SevenNet-0+D3(BJ) (machine-learned potential) run on corundum-type gallium oxide finished: V/N = 9.9 Å^3/atom; vs experiment: Ga2O3 (C2/m): volume = 10.44 Å³/atom (273 K, diffraction)
HSE06 hybrid DFT run on PbYPI2 (space group P-6m2) finished: calculated bandgap energy = 1.35 eV
MACE-MPA-0 (machine-learned potential) run on InGa2Al3N6 (space group Pm) finished: lowest q = 0 optical phonon frequency ν_opt (minus sign if imaginary) = 96.48 cm^-1
HSE06@PBE run on Sn2SSe3 (space group P2/m), +3.6% biaxial strain parallel to (001), zero out-of-plane strain (remark: doubtful) finished: calculated E_g (direct) = 1.011 eV